Q: What does PBEsol give for rhombohedral Li$_2$SnF$_6$ in R3?
A: The volume is 12.0 Å³/atom.

Q: What does PET-OMAD-S (machine-learned potential) give for tetragonal Ta$_2$WGe$_2$ in P4/mbm ((001) in-plane biaxial strain of +3%)?
A: The volume is 16.2 Å³/atom.

Task: estimate the HSE06 result for cubic InN in F$\bar{4}$3m.
Answer: volume 15.5 Å³/atom
Measurements on InN (P63mc) find a volume of 15.39 Å³/atom (diffraction).

Task: estimate the PET-OMat-S (machine-learned potential) result for WTi2CN2 in I4mm (at 8 GPa).
Answer: volume 9.8 Å³/atom

Q: What does r2SCAN give for tetragonal Ti$_5$Fe$_4$Au in P4/mmm?
A: The volume is 13.5 Å³/atom.

Q: What does r2SCAN give for monoclinic B$_2$SbAs in Cm (Cm ordering, 44% unlike pairs)?
A: The volume is 15.9 Å³/atom.

Task: estimate the r2SCAN result for MgHg2Be2S5 in I-4m2.
Answer: volume 20.2 Å³/atom

Task: estimate the PBEsol result for monoclinic SnGe$_4$Se$_5$ in C2/m.
Answer: volume 22.4 Å³/atom

Q: What does LDA give for tetragonal BaMn$_2$As$_2$O in P4/mmm (moments aligned in the same direction)?
A: The volume is 17.0 Å³/atom.

Q: What does PBEsol give for monoclinic Sr$_2$LuBiO$_6$ in C2/m?
A: The volume is 14.5 Å³/atom.

Q: What does LDA give for tetragonal Co$_2$PtPd in P4/mmm?
A: The volume is 12.5 Å³/atom.

Task: estimate the r2SCAN result for tetragonal CuIn$_2$AsSe$_2$ in I$\bar{4}$m2.
Answer: volume 25.9 Å³/atom

Task: estimate the PBEsol result for cubic RuPtP in F$\bar{4}$3m ((110) in-plane biaxial strain of -1%).
Answer: volume 14.1 Å³/atom

Task: estimate the PET-OMat-S+D3(BJ) (machine-learned potential) result for NiAs-type BeSe (at 8 GPa).
Answer: volume 13.3 Å³/atom

Task: estimate the HSE06 result for B2 CsBr.
Answer: volume 41.4 Å³/atom

Q: What does MACE-MPA-0 (machine-learned potential) give for tetragonal In$_4$GeS$_3$ in I4/mmm (at 0.5 GPa)?
A: The volume is 22.5 Å³/atom.

Task: estimate the LDA result for Ba2CuH6 in I4/mmm.
Answer: volume 12.4 Å³/atom

Task: estimate the HSE06 result for rhombohedral Al$_5$NPAs$_3$ in R3m (at 6 GPa).
Answer: volume 18.5 Å³/atom

Task: estimate the PBEsol result for tetragonal Cs$_2$BaSrTe$_2$F$_2$ in P4mm.
Answer: volume 31.5 Å³/atom

Q: What does PBEsol give for rhombohedral Cs$_4$CdIn$_2$Cl$_{12}$ in R$\bar{3}$m?
A: The volume is 29.1 Å³/atom.

Task: estimate the PBEsol result for CdHgSSe in Ima2 (+2% biaxial strain in the (001) plane).
Answer: volume 27.0 Å³/atom

Task: estimate the PBEsol result for AlB2-type MnB$_2$ (remark: not the ground state).
Answer: volume 7.3 Å³/atom
In the lab, it shows a volume of 7.92 Å³/atom (diffraction).

Task: estimate the rMS-RPBEl result for orthorhombic Y$_2$Pt$_3$Pd$_3$ in Pmmm ((001) in-plane biaxial strain of +2%).
Answer: volume 17.4 Å³/atom

Task: estimate the optB88-vdW result for Ta2GaSi in P63/mmc.
Answer: volume 17.7 Å³/atom

Q: What does r2SCAN give for trigonal CdHgZnS$_3$ in P3m1?
A: The volume is 23.6 Å³/atom.

Task: estimate the HSE06 result for cubic Ba$_6$MgPbO$_2$ in Fm$\bar{3}$m ((001) in-plane biaxial strain of +2%).
Answer: volume 34.5 Å³/atom

Q: What does PBEsol give for orthorhombic CuCo$_3$Ni$_2$ in Amm2?
A: The volume is 10.6 Å³/atom.

Task: estimate the Stillinger-Weber (force field) result for monoclinic Cd$_4$Se$_3$Te in Cm ((100) in-plane biaxial strain of +2.4%).
Answer: volume 30.1 Å³/atom

Task: estimate the HSE06 result for tetragonal HfGeN$_2$O in I4mm.
Answer: volume 15.1 Å³/atom

Task: estimate the r2SCAN result for tetragonal Ir$_4$Hg$_3$Si in I4/mmm.
Answer: volume 16.1 Å³/atom

Q: What does r2SCAN give for tetragonal HgCdTe$_2$ in P$\bar{4}$m2?
A: The volume is 35.4 Å³/atom.

Q: What does PBEsol give for HfAlGe in Cmcm?
A: The volume is 17.4 Å³/atom.